Calculated properties

crystal  symmetry  case  experimental value  functional  result
HfNi2Si2  No. 139  uniaxial strain ε = +0.75% along [100]  -  hybrid DFT (HSE06)  D(E) averaged from about 0.2 eV below to about 0.2 eV above E_F 0.320 states/eV per atom
BaSrPt2Ge6  No. 38  -  -  DFT (r2SCAN)  formation energy -0.67 eV atom⁻¹
UOS  No. 129  -  -  DFT-PBEsol  elastic tensor component C44 48.78 GPa; VRH Poisson's ratio 0.313; longitudinal sound velocity v_l (polycrystalline) 4.649 km/s; S-wave velocity of the polycrystalline material 2.427 km/s; elastic-constant Debye temperature T_D 324.7 K
TaIrCoCu  No. 216  -  -  vdW-DF-cx  calculated band gap 0.00 eV
Mo3VS8  No. 63  -  -  DFT-PBEsol  D(E) averaged from about 0.4 eV below to about 0.4 eV above E_F 0.347 states/eV per atom
SrTaH7  No. 11  at 12 GPa  -  DFT (r2SCAN)  mean atomic volume 8.3 Å³/atom
Hf5C4N  R-3m  -  -  DFT-PBEsol  calculated band gap 0.00 eV
Co3Ni5  No. 119  keeping the Rh3Ni5 lattice  -  DFT-PBEsol  mean NN distance 2.526 angstrom; avg. NN distance at the Co site (12 neighbors) 2.544 angstrom
CoPt2Ni5  No. 139  uniaxial strain ε = +0.75% along [001]  -  DFT-PBEsol  magnetization M 0.69 μB per atom
MoGe2  Pnma  -  a = 6.343, b = 3.451, c = 8.582 Å (diffraction, on the paper's own axes); MoGe2 (β, MoSi2 type, I4/mmm): density = 8.91 g/cm³ (X-ray)  DFT (r2SCAN)  cell length a 6.351 angstrom; length of lattice vector b 3.460 angstrom; c lattice constant 8.576 angstrom; D_calc 8.502 g/cm^3; mean NN distance 2.591 angstrom
Sc5Mn4Pd  No. 123  -  -  DFT-PBEsol  mean atomic volume 16.0 Å³/atom
Li2CdPbO4  Imma  Imma order with 46% unlike pairs  -  r2SCAN0  calculated band gap 3.03 eV
Rh2Pt4In7Sn  No. 6  -  -  DFT-PBEsol  formation energy -0.34 eV atom⁻¹
NbRu2Al  No. 221  -  -  DFT (LDA)  D(E) averaged from about 0.4 eV below to about 0.4 eV above E_F 0.343 states/eV per atom
YAgSi  No. 189  -  -  DFT-PBEsol  mean atomic volume 19.3 Å³/atom
MnTaMoIr  No. 215  -  -  DFT-PBEsol  B_0 246 GPa
B2 InTe  -  at 1.5 GPa  InTe (Fm-3m) at ambient pressure: volume = 29.22 Å³/atom (diffraction)  PET-OMAD-S (machine-learned potential)  mean atomic volume 26.3 Å³/atom
BaSc2S4O12  P-1  -  -  DFT (r2SCAN)  hole conductivity effective mass (directional harmonic mean) 1.759 m0
ScPd6Bi  P4/mmm  -  -  DFT (r2SCAN)  D(E) averaged from about 0.2 eV below to about 0.2 eV above E_F 0.315 states/eV per atom
Li4OBr2  No. 139  +1% (110) biaxial strain  -  DFT (r2SCAN)  hole conductivity effective mass (directional harmonic mean) 2.614 m0; mean biaxial stress (tension positive) 0.812 GPa
K2LiScBr6  No. 124  -  -  M06  calculated band gap 4.41 eV
Fe4Ir2GaSn  No. 115  -  -  vdW-DF-cx  magnetization M 1.29 μB per atom
wurtzite ZnS  -  +1.2% [1-100]/[11-20] shear strain  unstrained ZnS (2H, P63mc): band gap = 3.91 eV (2 K, gap at Gamma)  TASK  calculated E_g^dir 3.807 eV
Mg3GaSn4  No. 47  -1% (001) biaxial strain  -  SevenNet-l3i5 (machine-learned potential)  mean atomic volume 24.2 Å³/atom
Ca2RhZnO6  No. 12  -  -  PBEsol+DMFT  largest paramagnetic-state d-shell local moment at long times 1.729 Bohr magnetons; largest instantaneous d-shell magnetic moment 2.197 Bohr magnetons
Cd4N2Se  Cmcm  -  -  DFT (r2SCAN)  D_calc 7.639 g/cm^3; mean NN distance 2.383 angstrom; cell length a 3.565 angstrom; length of lattice vector b 11.76 angstrom; c lattice constant 11.54 angstrom; d_avg (Cd site to first-shell neighbours) 2.379 angstrom
H2V2O5  No. 12  +2.4% (001) biaxial strain  -  DFT (r2SCAN)  mean atomic volume 9.8 Å³/atom
SrAuAs  No. 187  -2.4% (0001) biaxial strain  -  hybrid DFT (HSE06)  calculated band gap 0.00 eV
TaW2S4Se2  No. 156  +2.25% (0001) biaxial strain  -  HSE03  calculated band gap 0.00 eV
Nb4Ag3  No. 191  -  -  DFT (LDA)  calculated band gap 0.00 eV
Al2TiO5  No. 58  at 10 GPa  Al2TiO5 (tielite (pseudobrookite type), Cmcm) at ambient pressure: density = 3.73 g/cm³  DFT (r2SCAN)  cell length a 7.648 angstrom; length of lattice vector b 8.036 angstrom; c lattice constant 5.737 angstrom; D_calc 3.425 g/cm^3; mean NN distance 1.801 angstrom; minimum distance from Ti to its nearest neighbors 1.765 angstrom
MnAu2Al  Pmmm  -  MnAu2Al (L21, Fm-3m): saturation moment per atom = 1.05 μB (spontaneous magnetisation at 4.2 or 5 K)  DFT (r2SCAN)  magnetization M 0.00 μB per atom